r²SCAN+SOC gives monoclinic Cd1 Ga1 In1 Se2 Te2 (C2) (under an applied pressure of 4 GPa) a volume per atom of 28 Å^3/atom.
PBEsol gives tetragonal K1 Mg1 Sb1 (P4/nmm) a volume per atom of 31 Å^3/atom. In the lab, K1 Mg1 Sb1 (P4/nmm) shows a volume of 31.65 Å³/atom (diffraction).
r²SCAN+D3(BJ) predicts that orthorhombic Ca2 O3 V1 (Immm) has a volume per atom of 12 Å^3/atom.
BEEF-vdW gives orthorhombic K3 O1 Rb3 S2 (Fmm2) a volume per atom of 32 Å^3/atom.